DFT results

aluminum antimonide (AlSb), 2D sheet
functional: PBEsol
remark: without LO-TO splitting
highest zone-center phonon frequency: 340 cm-1

zirconium nitride chloride (ZrNCl) [R-3m]
functional: LDA
volume: 16.5 Å³/atom
measured: volume 17.29 Å³/atom (diffraction)